Gd2Th2UO10 [R-3m], (0001) surface, on: anion | r2SCAN | adsorption energy of atomic hydrogen on a surface anion: -0.97 eV
Y₄GeS₄ [C2/m] | r2SCAN | theoretical band gap E_g: 0.0 eV
Bi₁₆Lu₁₅TlO₄₈ [R3] | r²SCANh | magnetization M: 0.0 μB per atom
Rh₆AlAg₂₄GdF₄₈ [P-1] | r²SCANh | theoretical band gap E_g: 2.3 eV
perovskite-type Rh₃YB [Pm-3m] | PBEsol | magnetization M: 0.0 μB per atom
WSi [P4/mmm] | r2SCAN | modulus of elasticity in shear: 176 GPa | Young's modulus (Y): 429 GPa
Hg₂SiO₄ [Fddd] | r2SCAN | formation energy from the elements: -1.5 eV per atom
NiB32As32 [P-43m] | r²SCANh | theoretical band gap E_g: 1.7 eV
FeB-type CuY [Pnma] | r2SCAN | magnetization M: 0.0 μB per atom
TaGaBa₂O₆ [Fm-3m] | r2SCAN | mass per unit volume: 7.88 g cm⁻³ | formation energy with respect to competing phases: -13 meV per atom | cohesive energy: 6.20 eV per atom
TiSn3F12 [P-1] | r2SCAN | formation energy from the elements: -2.9 eV per atom
Pt₄Re₃ [P6₃/m], (0001) facet | r2SCAN | workfunction: 5.4 eV
InGaS2 [Pmn21] | a fit to the RPA's screening (on r²SCAN's bands) | inverse screening length: 1.24 Å⁻¹
chalcopyrite CuBS₂ | DD-r²SCANH with spin-orbit coupling | minimum direct energy gap less the fundamental gap with the dielectric-dependent hybrid DD-r²SCANH: 0.00 eV
InScCaTeSe₆ [C2] | r2SCAN | theoretical band gap E_g: 1.2 eV
Mn₂GeO₆ [Cmmm], (100) facet, on: cation | r2SCAN | E_ads(H₂O) on a metal or metalloid ion: -1.42 eV | E_ads(NH₃) on a metal or metalloid ion: -1.88 eV | E_ads(H₂O) − E_ads(NH₃) on a metal or metalloid ion: 0.46 eV
Co₂CN [P-6m2] | PBEsol | theoretical band gap E_g: 0.0 eV
ordered Hg₀.₅Zn₀.₅Te [I-42d] | HSE06 | theoretical smallest valence-to-conduction band separation at the same k-point: 1.05 eV | bandgap calculated with spin–orbit coupling (SOC): 0.75 eV
indium(III) selenide [R3m], start: r²SCAN | GW (G0W0@r²SCAN) | theoretical band gap E_g: 1.5 eV; vs experimental value: band gap 1.25 eV (alpha (3R), rhombohedral layered, 300 K, scanning tunnelling spectroscopy)
AlLa₃Br₃ [Pm-3m] | r²SCAN+rVV10 | formation energy from the elements: -1.5 eV per atom
NiB [Cmcm], (010) surface | r2SCAN (remark: on (010), next to Ni) | CH₄ dissociation barrier starting from the gas-phase molecule at the r2SCAN level: 1.54 eV | DFT-r2SCAN reaction barrier for CH₄ dissociation from the adsorbed molecular precursor: 1.60 eV | r²SCAN transition state energy for dissociative chemisorption of CH₄: 1.54 eV
Mo₂CCl₂ [P-3m1] | r²SCAN+rVV10 | exfoliation energy: 19.2 meV/Å² | single-layer E_vac − E_VBM (E_vac − E_F for a metal): 4.79 eV | net magnetic moment per unit area of a freestanding monolayer: 0 μB per nm² | theoretical minimum vertical gap of the isolated monolayer minus its band gap: 0.21 eV | theoretical bulk-to-monolayer band-gap widening: 0.08 eV
In4GeS3 [I4/mmm] | HSE06 | theoretical band gap E_g: 0.0 eV
Re₂Cu₃O₉ [P2₁/m] | r2SCAN | theoretical band gap E_g: 0.0 eV